With DD-PBE0, we obtain for a neutral Al vacancy (site 2 of 2) in GaAl3N4 (space group P-4m2) (32-atom cell) (remark: doubtful) a calculated widest band gap in the vicinity of the Fermi level of 1.954 eV. When Al0.75Ga0.25N (alloy, wurtzite, P63mc) is measured, the band gap is 5.25 eV (film, 300 K, deep-UV photoluminescence).
Calculations on Zr₂TiGeO₈ (space group P1) with HISS yield a calculated widest band gap in the vicinity of the Fermi level of 5.546 eV and a calculated energy gap between occupied and unoccupied states of 5.546 eV.
With HSE12, we obtain for neutral He at an interstitial site (Heᵢ) in GaAsS₃Se (space group P1) (supercell of 36 atoms) a calculated widest band gap in the vicinity of the Fermi level of 2.840 eV and a calculated energy gap between occupied and unoccupied states of 2.840 eV.
With DFT-HSE06, we obtain for B substituting for Cu (site 1 of 2) in Cu3Nb2O8 (space group P-1) (1 in 6) (remark: not the ground state; doubtful) a calculated widest band gap in the vicinity of the Fermi level of 1.175 eV. As measured, Cu3Nb2O8 (P-1) has a band gap of 2.5 eV (film, 145 nm, 295 K, UV-vis absorption edge).
With DSH, we obtain for Ag₃TiF₇ (space group R3m) a calculated widest band gap in the vicinity of the Fermi level of 5.414 eV and a calculated energy gap between occupied and unoccupied states of 5.414 eV.
With DFT-HSE06, we obtain for SrUSe₂O₈ (space group P-1) a calculated widest band gap in the vicinity of the Fermi level of 3.835 eV and a calculated energy gap between occupied and unoccupied states of 3.835 eV.
With r²SCAN+D3(BJ), we obtain for MgZnO₂ (space group P2/m) a calculated widest band gap in the vicinity of the Fermi level of 2.918 eV and a calculated energy gap between occupied and unoccupied states of 2.918 eV. Measurements on Mg0.5Zn0.5O (alloy) find a band gap of 4.5 eV (film, metastable solid solution).
With r²SCAN-L, we obtain for CaTaNO₂ (space group I4/mcm) a calculated widest band gap in the vicinity of the Fermi level of 1.397 eV and a calculated energy gap between occupied and unoccupied states of 1.397 eV. In experiments on CaTaNO2 (alloy, Pnma), the band gap is 2.6 eV.